DFT results

- ordered In0.5Ga0.5Sb (space group R3m): optB88-vdW volume 34 Å³/atom
- tetragonal WO3 (space group P4/nmm): PET-OMat-S (machine-learned potential) volume 14 Å³/atom [observed: volume = 13.83 Å³/atom (diffraction)]
- Ta2Cr (space group P4/nmm): HSE06 volume 16 Å³/atom
- CaZnSi (space group Cmcm): HSE06 volume 21 Å³/atom
- Y6Zn4AlGa (space group C2/m): HSE06 volume 23 Å³/atom
- Ca4AsSbO (space group I4mm): r²SCAN volume 24 Å³/atom
- NaNbO3 (space group P4mm): OFR2 volume 12 Å³/atom [observed: NaNbO3 (Pbcm): volume = 11.92 Å³/atom (diffraction)]
- MgZnSn2As4 (space group I-4): HISS volume 26 Å³/atom
- Pb4Cd2S3Se3 (space group C2/m), +0.75% uniaxial strain along [010]: PET-OMat-S (machine-learned potential) volume 26 Å³/atom
- GeSe2 (space group P6_3mc), -4.5% (0001) biaxial strain: vdW-DF-cx volume 22 Å³/atom
- TaSi2C3 (space group P3m1), -1% strain applied along the [0001] axis: r²SCAN volume 12 Å³/atom
- Ag3Cu (space group I4/mmm): LDA volume 15 Å³/atom